DFT results

We ran r²SCAN on Sr2Al2SiO7 (P21) and found that its bulk modulus is 106 GPa.
When Na2CdTe2 (Ibam) is calculated with r²SCAN+rVV10, the bulk modulus is 22 GPa.
We ran r²SCAN on Ti5TaCo4 (P4/mmm) and found that its bulk modulus is 158 GPa.
When PdCrTe4 (P2/m) is calculated with r²SCAN, the bulk modulus is 37 GPa.
We ran r²SCAN+rVV10 on Nd4Bi3Te (I4/mmm) and found that its bulk modulus is 59 GPa.
We ran r²SCAN on ZnMnTeO6 (P-31c) and found that its bulk modulus is 152 GPa.
When tetragonal yttrium oxyfluoride is calculated with r²SCAN+rVV10, the bulk modulus is 140 GPa.
We ran r²SCAN+U on orthorhombic chromium molybdate and found that its bulk modulus is 42 GPa. In experiments on Cr2Mo3O12 (monoclinic P2_1/a (alpha), P21/c), the bulk modulus is 28.7 GPa (high-pressure synchrotron powder XRD).
When WRu5 (P-62m) is calculated with r²SCAN, the bulk modulus is 336 GPa.
We ran r²SCAN on NdPt3Cu2 (P6/mmm) and found that its bulk modulus is 173 GPa.
We ran r²SCAN+rVV10 on Cd3ClF5 (P2/m) and found that its bulk modulus is 86 GPa.
We ran r²SCAN+rVV10 on ordered Mg0.75Hg0.25Se (P-43m) and found that its bulk modulus is 51 GPa.
We ran r²SCAN on CsSn4O8 (I4/m) and found that its bulk modulus is 119 GPa.
When Zr2TcCo (Fm-3m) is calculated with r²SCAN, the bulk modulus is 158 GPa.
We ran r²SCAN on U3HfN4 (P2/c) and found that its bulk modulus is 197 GPa.
When Ba3IrO5 (Immm) is calculated with r²SCAN, the bulk modulus is 108 GPa.